C8H6Br4 (P-1): theory against experiment

Volume
- measured: 15.02 Å³/atom (297 K, diffraction)
- calculated, r²SCAN+rVV10: 14.22 Å³/atom